DFT results

## Nb3W3C5 in Cm, Sc substituting for Nb (site 1 of 2), 11.1% Sc
GGA-PBEsol results
near-Fermi-level density of states (DOS, window half-width ≈ 0.4 eV): 0.377 states/eV per atom

## hexagonal VB₂, phosphorus at the boron position, 1/16 substitution
GGA-PBEsol results
energy of substitution: 3.37 eV

## monoclinic GaAl₄As₃Sb₂ in Cm, silicon at the antimony position (site 1 of 2), 1/6 substitution
SCAN results
remark: doubtful
net spin magnetisation per cell: 0.021 μ_B
maximum local spin moment: 0.002 μ_B

## orthorhombic Cd₅Se₄Te in F222
GGA-PBE results
V/N: 31.0 Å3/atom

## CdI2-type MgI₂
r2SCAN+D3(BJ) results
calculated minimum vertical band gap: 4.532 eV

## RuAl, slab cut parallel to the (110) plane, ~11 Å thick
GGA-PBE results
workfunction: 4.72 eV

## tetragonal CuAlSi₂N₄ in I-4, zinc at the aluminum position, 1/4 substitution
GGA-PBE results
maximum local spin moment: 0.158 μ_B

## perovskite KNiF₃, oxygen at the fluorine position, x_O = 4.17%
GGA-PBE results
remark: not the ground state
lattice parameter a: 4.070 Å
mean distance between the dopant and its 2 nearest neighbours: 1.885 Å
volume change per atom: -0.562 %

## monoclinic Bi₄Se₂S₃Te in Cm
PET-OMat-S+D3(BJ) (machine-learned potential) results
G_VRH: 15.93 GPa
E_Hill: 40.07 GPa
highest Γ-point phonon frequency of the simulation cell: 232.4 1/cm
mixing energy relative to Bi₄Se₅Te and Bi₄S₅Te in the C2/m structure: -1.037 meV/atom

## tetragonal RuPd₂NiGe₂ in P4/nmm
GGA-PBEsol results
ΔEf: -0.30 eV atom⁻¹

## Td-WSe₂, 2D slab, 2-layer slab
PBE+D3(BJ) results
cleavage energy Ecl: 0.56 J/m2

## NbW in Cmmm, (010) surface, 6.8 Å film
r²SCAN results
workfunction: 4.77 eV

## cubic Nb₃Sn
r²SCAN results
V/N: 18.6 Å3/atom
expt.: volume 18.64 Å³/atom (diffraction)

## tetragonal LiAgCl₂ in P4/mmm
RPBE results
electron effective mass m*: 0.31 m_e

## γ-Si₃N₄
PET-OMat-S+D3(BJ) (machine-learned potential) results
ΔEf: -1.19 eV atom⁻¹
expt.: formation enthalpy -776 kJ/mol (powder, oxide melt drop solution calorimetry)

## ZrSnS₄, gallium at the tin position in a sheet, x_Ga = 25%
GGA-PBE results
vertical distance between the top and bottom atoms: 3.340 Å
mean distance between the dopant and its 6 nearest neighbours: 2.606 Å
relative change in area per atom: -1.302 %

## tetragonal MnCo₃(110) slab in P4/mmm, film thickness 5.9 Å
PET-OMat-S (machine-learned potential) results
surface energy γ: 2.27 J/m2

## tetragonal Ca₂ZnN₂ in I4/mmm, neutral hydrogen interstitial defect, 25-atom host supercell
GGA-PBEsol results
maximum host-atom displacement: 0.211 Å

## ZrO₂, slab cut parallel to the (100) plane, ~10 Å thick
GGA-PBEsol results
conduction band minimum below the vacuum level: 3.79 eV

## CdI2-type H₂ZnO₂, 2D slab, 3-layer slab
HSE06@PBE results
IP: 5.35 eV

## cubic MoC(110) slab in F-43m, film thickness 11.5 Å
GGA-PBEsol results
average nearest-neighbor distance: 1.980 Å
separation of the film's two opposite outermost atomic planes: 10.23 Å
shortest interatomic distance: 1.917 Å

## trigonal Pb₂SnS₂Se(11-20) slab in P3m1, film thickness 8.5 Å
LDA results
conduction band minimum below the vacuum level: 3.75 eV

## rhombohedral ZrTiCSe in R3m, neutral titanium antisite on the zirconium site, 28-atom host supercell
RPBE results
near-Fermi-level density of states (DOS, window half-width ≈ 0.4 eV): 0.389 states/eV per atom

## Ga4Se3S in Cm
r2SCAN+D3(BJ) results
lattice parameter a: 16.09 Å
cell parameter along the b axis: 3.714 Å
unit-cell edge length c: 6.424 Å
density: 4.781 g/cm3
average nearest-neighbor distance: 2.406 Å
angle β between the conventional lattice vectors a and c: 97.56 °

## rhombohedral Li₂MgMn₃O₈ in R-3m, iron at the manganese position, 1/6 substitution
HSE results
calculated maximum gap around the Fermi energy: 3.083 eV
calculated highest occupied to lowest unoccupied eigenvalue gap: 3.083 eV
net spin magnetisation per cell: 17 μ_B
maximum local spin moment: 2.689 μ_B

## orthorhombic Ga₂AlAs₃ in Imm2
HSE06@PBE results
calculated Eg: 1.70 eV

## trigonal YAlN₂(11-20) slab in P3m1, film thickness 6.9 Å
GGA-PBE results
conduction band minimum below the vacuum level: 1.94 eV

## AlP, 2D slab
PET-OMAD-S+D3(BJ) (machine-learned potential) results
mean in-plane stiffness (2D Young's modulus): 55.90 N/m

## trigonal CdMgSSe in P3m1, indium at the cadmium position, 1/9 substitution
GGA-PBE results
lattice parameter a: 4.247 Å
unit-cell edge length c: 6.841 Å
mean distance between the dopant and its 4 nearest neighbours: 2.678 Å
volume change per atom: 1.068 %

## orthorhombic MgZnO₂(010) slab in Cmmm, film thickness 3.9 Å
SevenNet-l3i5+D3(BJ) (machine-learned potential) results
surface energy γ: 3.25 J/m2

## trigonal B₂NP(11-20) slab in P3m1, film thickness 5.8 Å
HSE06@PBE results
conduction band minimum below the vacuum level: 4.09 eV

## orthorhombic Mg₆Zn₂Te₇Se in Imm2
r²SCAN results
calculated Eg: 1.00 eV